* cadmium(II) oxide in Fm-3m, no. 225: SevenNet-l3i5 (machine-learned potential) volume 14 Å³ per atom [expt.: volume 12.95 Å³/atom (diffraction)]
* WRe2S2Se4 in Cm: rev-vdW-DF2 energy of formation -0.4 eV per atom
* RbSbTe2 in R3m: HSE06 hybrid DFT calculated smallest direct gap 1.715 eV, hole mass (harmonic mean over directions) 0.952 m_e
* Rh7Co in I4/mmm, no. 139: DFT (PBEsol) density of states within about 0.4 eV of the Fermi level 1.369 states/eV per atom, largest spin moment on one atom 1.716 μB